Zn6SSe5 (Cm) by PET-OMAD-S+D3(BJ) (machine-learned potential) -> G_Hill 28.79 GPa, Hill-averaged Young's modulus 75.97 GPa, Poisson's ratio (Voigt–Reuss–Hill average) 0.319, speed of sound (longitudinal, polycrystalline) 4.496 km s⁻¹, transverse wave speed cT in a polycrystalline solid 2.317 km s⁻¹, Debye temperature from elastic constants 279.4 K
zinc-blende cadmium sulfide (#216) by DFT (PBE) -> G_Hill 17.32 GPa, Hill-averaged Young's modulus 46.94 GPa, elastic constant C11 66.92 GPa, elastic constant C12 47.42 GPa, elastic constant C44 25.45 GPa [measured: CdS (hexagonal, P63mc): shear modulus 15 GPa (293 K, polycrystal average from single-crystal data), Young's modulus 42 GPa (polycrystal, 293 K)]
cerium iron aluminum oxide (Ce2FeAlO6) (#123) by PET-OMat-S (machine-learned potential) -> G_Hill 90.44 GPa, Hill-averaged Young's modulus 212.8 GPa, elastic constant C11 227.6 GPa, elastic constant C12 45.40 GPa, elastic constant C13 50.20 GPa, elastic constant C33 239.3 GPa
Al2 As3 In4 P3 (#25) by PET-OMat-S (machine-learned potential) -> G_Hill 32.25 GPa, Hill-averaged Young's modulus 81.97 GPa
sodium lanthanum titanium oxide (NaLaTiO4) (#107) by SevenNet-l3i5 (machine-learned potential) -> G_Hill 55.88 GPa, Hill-averaged Young's modulus 147.3 GPa, elastic constant C11 230.5 GPa, elastic constant C12 63.88 GPa, elastic constant C13 112.3 GPa, elastic constant C33 178.8 GPa
PdTe2 (palladium ditelluride) (#205) by SevenNet-0 (machine-learned potential) -> G_Hill 6.62 GPa, Hill-averaged Young's modulus 19.24 GPa, elastic constant C11 77.91 GPa, elastic constant C12 65.70 GPa, elastic constant C44 6.98 GPa, Poisson's ratio (Voigt–Reuss–Hill average) 0.454
R8 silicon (#148) by DFT (PBEsol) (remark: doubtful) -> G_Hill 64.61 GPa, Hill-averaged Young's modulus 155.1 GPa, Poisson's ratio (Voigt–Reuss–Hill average) 0.200, Vickers hardness (empirical model) 9.756 GPa, speed of sound (longitudinal, polycrystalline) 8.098 km s⁻¹, transverse wave speed cT in a polycrystalline solid 4.957 km s⁻¹ [measured: Si (Fd-3m): Poisson's ratio 0.28 (298 K), longitudinal speed of sound 8.99 km/s (single crystal), transverse speed of sound 5.34 km/s; Si (diamond, Fd-3m): shear modulus 67 GPa (298 K, in the (111) plane), Knoop hardness 1150 kgf/mm² (300 K); Si (phase not stated): Young's modulus 164 GPa (polycrystal, indentation modulus, as-grown fluidized-bed granules, nanoindentation)]
α-quartz SiO2 (P3221) by rigid-ion Morse (force field) -> G_Hill 40.73 GPa, Hill-averaged Young's modulus 90.06 GPa, elastic constant C11 86.61 GPa, elastic constant C12 8.85 GPa, elastic constant C13 11.79 GPa, elastic constant C33 106.3 GPa [measured: shear modulus 44.3 GPa (295 K, Voigt-Reuss-Hill average of measured elastic constants), Young's modulus 95.6 GPa (single crystal, Hill average of measured single-crystal constants), C11 86.74 GPa (quartz, single crystal, 298 K), C12 6.98 GPa (α-quartz, single crystal), C13 11.9 GPa (α-quartz, 298 K, constant electric field), C33 108 GPa (trigonal, single crystal)]
tetragonal hafnium oxide by DFT (PBEsol) (remark: doubtful) -> G_Hill 77.92 GPa, Hill-averaged Young's modulus 207.7 GPa, Poisson's ratio (Voigt–Reuss–Hill average) 0.333 [measured: HfO2 (P21/c): shear modulus 109.2 GPa (powder, sonic resonance at room temperature); HfO2 (monoclinic, P21/c): Young's modulus 246 GPa (ceramic, 298 K); HfO2 (phase not stated): Poisson's ratio 0.2]
titanium niobium nitride (Ti4NbN5) (#12) by PET-OMAD-S (machine-learned potential) -> G_Hill 149.8 GPa, Hill-averaged Young's modulus 379.5 GPa, Poisson's ratio (Voigt–Reuss–Hill average) 0.267, speed of sound (longitudinal, polycrystalline) 8.732 km s⁻¹, transverse wave speed cT in a polycrystalline solid 4.926 km s⁻¹, Debye temperature from elastic constants 769.4 K
intermetallic PtCu3Sn4 (#10) by PET-OMat-S (machine-learned potential) -> G_Hill 28.97 GPa, Hill-averaged Young's modulus 78.04 GPa
manganese nickel zinc telluride (MnNiZn2Te4) (#25) by PET-OMat-S (machine-learned potential) -> G_Hill 11.45 GPa, Hill-averaged Young's modulus 31.67 GPa
ordered Si0.5Ge0.5 (#51) by Tersoff (force field) -> G_Hill 55.82 GPa, Hill-averaged Young's modulus 137.7 GPa, energy difference ΔE with respect to the Cm phase 0.24 meV atom⁻¹
ordered CdGe0.5Si0.5N2 (#7) by SevenNet-0 (machine-learned potential) -> G_Hill 68.81 GPa, Hill-averaged Young's modulus 179.8 GPa, Poisson's ratio (Voigt–Reuss–Hill average) 0.306, speed of sound (longitudinal, polycrystalline) 6.327 km s⁻¹, transverse wave speed cT in a polycrystalline solid 3.343 km s⁻¹, Debye temperature from elastic constants 474.9 K
GeSi3O8 (P2/m) by DFT (PBE) -> G_Hill 176.0 GPa, Hill-averaged Young's modulus 428.1 GPa, Poisson's ratio (Voigt–Reuss–Hill average) 0.216, speed of sound (longitudinal, polycrystalline) 10.21 km s⁻¹, transverse wave speed cT in a polycrystalline solid 6.143 km s⁻¹
barium titanium lead oxide (Ba2TiPbO6) (#123) by SevenNet-0 (machine-learned potential) -> G_Hill 75.74 GPa, Hill-averaged Young's modulus 187.2 GPa, elastic constant C11 217.9 GPa, elastic constant C12 65.15 GPa, elastic constant C13 66.46 GPa, elastic constant C33 232.4 GPa